Computed values

Q: What does LDA give for pyrite-type CoTe$_2$(110) surface (slab thickness = 6.7 Å) (remark: doubtful: it includes the strain energy of another functional's geometry)?
A: The surface energy is 0.94 J/m².

Task: estimate the PBE result for SrH$_2$(110) surface (Fm-3m) (slab thickness = 10.4 Å).
Answer: surface energy 0.48 J/m²

Task: estimate the PBE result for corundum-type In$_2$O$_3$.
Answer: volume 13.3 Å³ per atom
Measurements on it find a volume of 12.61 Å³/atom (diffraction).

Task: estimate the PET-OMat-S (machine-learned potential) result for Ni$_2$Cu$_3$Al$_5$ (Cm).
Answer: bulk modulus 125 GPa

Task: estimate the PBE result for Si$_3$Ge (P-4m2).
Answer: volume 21.1 Å³ per atom

Q: What does SevenNet-l3i5 (machine-learned potential) give for BaFe$_2$PAs(100) surface (I4mm) (slab thickness = 7.8 Å)?
A: The surface energy is 0.89 J/m².

Task: estimate the PBEsol result for a neutral mercury-on-tellurium antisite defect (HgTe) (site 2 of 2) in Hg$_3$SeTe$_2$ (P3m1) (24 atoms per supercell).
Answer: mean outward shift of the defect site's first shell of neighbours 0.046 Å and largest shift of a host atom 0.324 Å

Q: What does HSE06@PBE give for a sheet of Sb2S3 (C2/m) (2 layers)?
A: The calculated smallest direct gap is 1.698 eV.
Measurements on bulk Sb2S3 (Pnma) find a smallest direct gap of 1.72 eV (single crystal, direct, optical absorption).

Q: What does r2SCAN give for TiWAgCu$_2$(110) surface (I4mm) (slab thickness = 7.7 Å)?
A: The mean distance to the nearest neighbour is 2.588 Å, the distance between the film's outermost nuclei is 6.085 Å and the shortest distance between two atoms is 2.520 Å.

Task: estimate the PBEsol result for PtCo$_2$Si$_6$(001) surface (Immm) (slab thickness = 5.7 Å).
Answer: surface energy 1.94 J/m²

Q: What does HSE03 give for a (001) film of ScN (about 14 Å thick)?
A: The calculated band gap is 0.77 eV.

Q: What does r2SCAN give for Cu$_7$AgCd$_4$ (Amm2)?
A: The density of states within about 0.4 eV of the Fermi level is 0.338 states/eV per atom.

Q: What does PBEsol give for Mg$_6$SbPAs$_2$ (Fmm2)?
A: The mean distance from Sb to its 6 nearest neighbours is 2.860 Å.

Q: What does PBEsol give for bismuth replacing manganese (BiMn) in MnCr$_2$S$_4$ (I4$_1$/amd) (site fraction 1/4)?
A: The lattice constant a is 7.092 Å, the lattice constant c is 9.971 Å, the mean distance from the doped site to its 4 nearest neighbours is 2.595 Å and the change in volume per atom is 4.735 %.

Q: What does PBE+D3(BJ) give for indium replacing lead (InPb) in Sn$_2$PbSi (Pmm2) (12.5% In doping)?
A: The density of states within about 0.4 eV of the Fermi level is 0.149 states/eV per atom.

Q: What does RPBE give for Zn$_3$SSe$_2$(10-10) surface (P6$_3$mc) (slab thickness = 3.4 Å)?
A: The electron affinity is 3.24 eV.

Task: estimate the PBEsol result for a neutral O interstitial in MoP (P3m1) (under +1.2% of biaxial strain in the (0001) plane, 36-atom cell).
Answer: density of states within about 0.4 eV of the Fermi level 0.401 states/eV per atom

Task: estimate the MACE-MPA-0 (machine-learned potential) result for NiCu$_4$ (R-3m).
Answer: elastic constant C44 45.83 GPa, Poisson's ratio (Hill average) 0.329, longitudinal speed of sound in a polycrystal 4.943 km/s, transverse speed of sound in a polycrystal 2.495 km/s and elastic Debye temperature 366.2 K

Task: estimate the r2SCAN result for Ir$_3$In (Pm-3m).
Answer: lattice constant a 3.961 Å

Q: What does PBEsol give for Ti substituting for Zr (next to 3 N) in Zr4Al2CN (P-3m1) (1 in 16)?
A: The density of states within about 0.4 eV of the Fermi level is 0.389 states/eV per atom.

Task: estimate the r²SCAN+rVV10 result for GaAlNAs (P3m1).
Answer: density of states within about 0.4 eV of the Fermi level 0.120 states/eV per atom

Q: What does PBEsol give for O substituting for F (site 1 of 4) in CaPbF4 (P21/m) (12.5% O)?
A: The lattice constant c is 7.390 Å, the mean distance from the doped site to its 3 nearest neighbours is 2.308 Å and the change in volume per atom is -2.604 %.

Q: What does PBEsol give for the (11-20) surface of BaS (P63/mmc) (10.9 Å film)?
A: The calculated band gap is 1.69 eV.
In experiments on bulk BaS (Fm-3m), the band gap is 4.0 eV.

Q: What does PBE+D3(BJ) give for InAlSSe (P3m1)?
A: The volume is 25.0 Å³ per atom.

Task: estimate the PW91 result for the (11-20) surface of VCoNiSi3 (R3m) (5.7 Å film).
Answer: work function 4.48 eV

Task: estimate the optB88-vdW result for a sheet of 1T-HfS2 (P-3m1) (1 layer).
Answer: cleavage energy 0.36 J/m²

Q: What does PBE give for a neutral vacant boron site (VB) in CsBe$_2$BO$_3$F$_2$ (R32) (36 atoms per supercell)?
A: The mean outward shift of the defect site's first shell of neighbours is 0.130 Å and the largest shift of a host atom is 0.130 Å.

Q: What does SevenNet-0 (machine-learned potential) give for the (110) surface of WNi4 (I4/m) (12.0 Å film)?
A: The surface energy is 2.27 J/m².

Task: estimate the PBE result for LiZn$_3$(0001) surface (P6$_3$/mmc) (slab thickness = 8.7 Å).
Answer: mean distance to the nearest neighbour 2.727 Å, distance between the film's outermost nuclei 7.130 Å and shortest distance between two atoms 2.713 Å

Task: estimate the PET-OMat-S (machine-learned potential) result for MgZnTe$_2$ (Pmc2$_1$).
Answer: volume 32.1 Å³ per atom

Task: estimate the PBEsol result for the (11-20) surface of InGaNSb (P3m1) (3.9 Å film).
Answer: calculated smallest direct gap 1.369 eV

Task: estimate the PBE result for a sheet of In3GaSe3S (remark: doubtful).
Answer: ionization energy 5.88 eV